compound, symmetry, system, functional, remark, result, measured
W2NbB2, P4/mbm, -, LAK, -, V/N 12.1 Å³/atom, -
RhPt5, C2/m, -, PBEsol, without LO-TO splitting, highest optical phonon frequency at Γ 212 cm⁻¹, -
ordered Sn0.25Si0.375Ge0.375, Pm, -, r2SCAN, -, formation energy from the elements 0.09 eV atom⁻¹, -
CrMn2Ni, P4/mmm, +1.5% uniaxial strain along [100], optB88-vdW, doubtful, magnetization M 1.18 μ_B/atom, -
L12 TiPt3, Pm-3m, lattice parameters set to HfPt3 values, r2SCAN, -, theoretical band-gap energy 0.00 eV, -
NbW3Ti2C3, P3m1, lattice parameters set to NbW3Mo2C3 values, PBEsol, -, density of electronic states g(E) within roughly 0.2 eV on either side of the Fermi level 0.426 states/eV per atom, -
tetragonal SiS2, I-42d, -, RPA@r²SCAN, -, formation energy from the elements -0.86 eV atom⁻¹, "SiS2 (Ibam): formation enthalpy = -250 kJ/mol (298 K, thermochemical tables)"
ScZn3GaO6, R3m, -, HSE06, -, theoretical minimum direct band gap 3.405 eV, -
YTiBr2Cl4, P1, -, PBEsol+SOC, -, magnetization M 0.12 μ_B/atom, -
HgAlSeI, P3m1, -, PBEsol, doubtful: it relaxed to a cell whose proportions differ from the given one's by over 8%, m_e* 0.18 mₑ, -
ZrMnCoGe, F-43m, -1.5% biaxial strain in the (001) plane, PBEsol, -, "strain energy per atom 6.905 meV atom⁻¹; average in-plane normal stress (+ tensile, − compressive) -5.607 GPa", -
ScPb, Cmcm, -, r²SCAN+SOC, -, density of electronic states g(E) within roughly 0.2 eV on either side of the Fermi level 0.570 states/eV per atom; ⟨v_F⟩ 4.326 10⁵ m/s, -
Ga3NP2, Imm2, "ε_biax = +1.6% in the (001) plane, all other strains zero", LDA, -, theoretical minimum direct band gap 0.215 eV, -
Sr2Pd, I4/mcm, -, LDA (VWN), -, theoretical band-gap energy 0.00 eV, -
CdZn4S3Te2, R3m, +1.5% biaxial strain in the (11-20) plane, r2SCAN, -, "strain energy per atom 3.694 meV atom⁻¹; average in-plane normal stress (+ tensile, − compressive) 1.617 GPa", -
CaZrTi2O7, C2, -, PBEsol, -, wavenumber of the lowest-lying optical phonon at the Brillouin zone centre (negative if imaginary) 88.98 cm⁻¹; ε_∞ (isotropic average) 4.442; directionally averaged long-wavelength refractive index 2.108, -
ordered Hf0.5Zr1.5N2Se, Cm, -, PET-OMat-S (machine-learned potential), -, bulk modulus K 143 GPa, -
MgZr3, P63/mmc, -, PBEsol, -, V/N 21.7 Å³/atom, -
Cs2KRbSe2, P-4m2, -, r2SCAN, -, wavenumber of the lowest-lying optical phonon at the Brillouin zone centre (negative if imaginary) 37.63 cm⁻¹; ε_∞ (isotropic average) 3.202; directionally averaged long-wavelength refractive index 1.790; Δn (n_e − n_o) 0.000, -
NaCdCl3, Pm-3m, -, PBEsol, -, theoretical minimum direct band gap 2.619 eV, -
MnInAl, P42/mmc, -, r2SCAN, not the ground state, theoretical band-gap energy 0.00 eV, -
hcp elemental silver, P63/mmc, -, r²SCAN+SOC, -, density of electronic states g(E) within roughly 0.2 eV on either side of the Fermi level 0.267 states/eV per atom; ⟨v_F⟩ 14.21 10⁵ m/s, -
HfNb2CN2, I4mm, -, r2SCAN, -, "density of electronic states g(E) within roughly 0.2 eV on either side of the Fermi level 0.284 states/eV per atom; direction-averaged Drude plasma frequency 7.256 eV; ω_p (basal plane) 8.818 eV; ħω_p,c 1.561 eV; orientation-averaged ρλ product 8.416 10⁻¹⁶ Ω m²; (ρλ)_ab 5.719 10⁻¹⁶ Ω m²", -
Sr2PdAgN, P4/mmm, -, HSE06, -, V/N 22.6 Å³/atom, -